Simulation summary

[DFT-PBE] monoclinic Ge2COS in Cc, No. 9: average volume per atom = 18 Å³ per atom
[rev-vdW-DF2] orthorhombic Ta2TiMoS8 (tantalum titanium molybdenum sulfide) in Pmm2, No. 25, +1% isotropic strain within the (010) plane: average volume per atom = 19 Å³ per atom
[PET-OMat-S (machine-learned potential)] Ge2SiN4 in Pm: average volume per atom = 12 Å³ per atom
[DFT-PBEsol] SnSiC2 in R3m: average volume per atom = 13 Å³ per atom
[PET-OMat-S (machine-learned potential)] cubic germanium(IV) nitride (Ge3N4) in I-43d, No. 220: average volume per atom = 12 Å³ per atom
[DFT-PBEsol] trigonal HfTaMoC3 (hafnium tantalum molybdenum carbide) in P-3m1, No. 164, at a pressure of 5 GPa: average volume per atom = 11 Å³ per atom
[PET-OMat-S (machine-learned potential)] hexagonal Zr-Cu-Pb compound ZrCuPb in P6_3/mmc, No. 194: average volume per atom = 20 Å³ per atom
[GFN1-xTB (tight binding)] hexagonal tungsten sulfoselenide (WSeS) in P-6m2, No. 187: average volume per atom = 18 Å³ per atom
[PBE+U] orthorhombic Cs2VO3 (cesium vanadium oxide) in Cmcm, No. 63: average volume per atom = 20 Å³ per atom
[DFT (r2SCAN)] simple cubic antimony, at a pressure of 6 GPa: average volume per atom = 27 Å³ per atom; vs expt.: Sb (Pm-3m) at ambient pressure: volume 31.55 Å³/atom (diffraction)
[EAM (force field)] tetragonal Fe-Co-Pt compound FeCo6Pt7 in P4/mmm, No. 123, -1% isotropic strain within the (001) plane: average volume per atom = 13 Å³ per atom
[DFT-PBEsol] tetragonal SnMg2SiN4 in I-4, No. 82, at a pressure of 2 GPa: average volume per atom = 12 Å³ per atom